Computed values

With r2SCAN, we obtain for Sn3Ga2La4Ge3 (space group C2) (remark: without LO-TO splitting) a highest Γ-point phonon frequency of 231 1/cm.

Calculations on MgO (space group Fm-3m) with PET-OMat-S (machine-learned potential) yield a volume per atom of 10 Å3/atom. When it is measured, the volume is 9.35 Å³/atom (300 K, diffraction).

Calculations on MnBa2TeO6 (space group Fm-3m) ((001) biaxial strain, ε = -0.75%) with PBEsol (remark: not the ground state) yield a volume per atom of 14 Å3/atom. Experiment gives unstrained MnBa2TeO6 (Fm-3m) a volume of 13.91 Å³/atom (diffraction).

Calculations on V3Si (space group Pm-3m) with LDA yield a volume per atom of 13 Å3/atom. As measured, V3Si (Pm-3n) has a volume of 13.03 Å³/atom (diffraction).